First-principles data

formula  symmetry  system  experiment  method  calculated smallest direct gap [eV]
B1 rubidium chloride  -  -  band gap = 8.2 eV (NaCl type)  GW (G₀W₀@PBE)  7.781
orthorhombic lead dibromide (PbBr₂)  No. 64  under biaxial strain of -0.5% in the (001) plane  unstrained PbBr2 (Pnma): optical gap = 3.97 eV (8 K, polarized reflectance)  GW (G₀W₀@LDA)  3.813
Y4AsO4Cl  P2/m  +1% uniaxial strain along [010]  -  RPBE  1.489
rhombohedral hafnium titanate (HfTiO₄)  No. 166  -  -  DFT (PBE)  1.830
rock salt lead(II) telluride  No. 225  +2.4% [001] uniaxial strain, lateral dimensions fixed  unstrained PbTe (rocksalt, Fm-3m): smallest direct gap = 0.32 eV (300 K)  PBE0@PBE  1.613
tetragonal Rb₂BrCl  No. 123  using the Cs₂BrCl cell parameters  -  optB88-vdW  3.922
Sr4ZrTi3O12  Pmmm  at 2 GPa  -  r2SCAN meta-GGA  2.627
wurtzite AlAs  P63mc  -1% biaxial strain in the (10-10) plane  unstrained AlAs (F-43m): smallest direct gap = 3.02 eV  WC  1.615
orthorhombic Ga₃PAs₂  No. 44  -  -  HSE06 hybrid DFT  1.858
BaSrHfTiO6  F-43m  -  -  HSE06 hybrid DFT  4.016
hexagonal tungstic oxide  No. 191  under biaxial strain of -2% in the (101̄0) plane  unstrained WO3 (P21/c): smallest direct gap = 3.5 eV (direct optical gap, photoelectrochemical)  DFT (PBE)  1.422
WMoTe4  P-6m2  -  -  GW (G₀W₀@PBE)  1.312